[HSE06] PdTeCl (C2/m): calculated bandgap energy = 1.48 eV
[r2SCAN] SnPtSc (P-62m): ρ = 10.17 g/cm3, energy relative to competing phases = 36 meV/atom, E_coh = 5.39 eV/atom, N(EF) = 0.32 per eV per atom
[PBE] MgAgAs-type PdDySb: ρ = 9.04 g/cm3, energy relative to competing phases = -153 meV/atom
[r2SCAN] Sr2Cr2N5 (C2/c): calculated bandgap energy = 0.00 eV
[r2SCAN+U] CrRbCl4 (P4/mmm): magnetic moment = 0.00 μB/atom
[PBE] PtIrMn2 (Fm-3m): magnetic moment = 0.00 μB/atom
[r2SCAN] VBaKO4 (P-3m1): average volume per atom = 17.9 Å3/atom [lab value: VBaKO4 (Pnma): volume 17.08 Å³/atom (diffraction)]
[r2SCAN+rVV10] ordered Rb0.75Li0.25BeAs (Cm): G = 12 GPa, E-modulus = 30 GPa
[HSE06] CuSr2O2I (R-3m): calculated bandgap energy = 4.06 eV
[r2SCAN] SrN (Cmce): formation enthalpy = -0.53 eV/atom
[PBE] CrSO4F (C2/c): calculated bandgap energy = 1.76 eV
[r2SCANh] Y4P3 (R-3m): calculated bandgap energy = 0.00 eV
[r2SCAN+D4] IrTeCl (P21/m): formation enthalpy = -0.44 eV/atom
[PBE] Cs4S (Pm-3m): calculated bandgap energy = 0.00 eV
[r2SCAN] WMn4N5 (I-4): magnetic moment = 0.00 μB/atom
[r2SCAN+U] FeBrF2 (P4_2/mnm): largest altermagnetic band splitting = 0.59 eV, mean altermagnetic band splitting = 0.088 eV, energy of the lowest non-altermagnetic order relative to the lowest altermagnetic order = 2.9 meV per magnetic atom
[r2SCAN] LuMg3N3 (P63/mmc): magnetic moment = 0.00 μB/atom
[PBE0] AlLiS2 (I-42d): calculated bandgap energy = 5.31 eV
[r2SCAN+rVV10] Sr2Sb2C6Se5 (R-3m): magnetic moment = 0.00 μB/atom
[r2SCAN] Au4Mn2La (I4/mmm): formation enthalpy = -0.61 eV/atom
[PBE] Cr5KTe8 (C2/m): calculated bandgap energy = 0.00 eV
[HSE06] LuSCl (Pmmn): calculated direct band gap = 3.93 eV
[r2SCAN+U] GaFeBaO4 (P6_3): maximum local moment m_max = 3.73 μB, saturation magnetisation μ_0M_s = 0.00 T, lowest energy among non-FM spin configurations, referenced to FM = -9 meV per magnetic atom
[r2SCAN] Sn2Ru3Mg12Ba2 (R-3m): maximum local moment m_max = 0.68 μB, saturation magnetisation μ_0M_s = 0.10 T, magnitude of the spin polarisation P at the Fermi energy = 40 %, lowest energy among non-FM spin configurations, referenced to FM = 37.2 meV per magnetic atom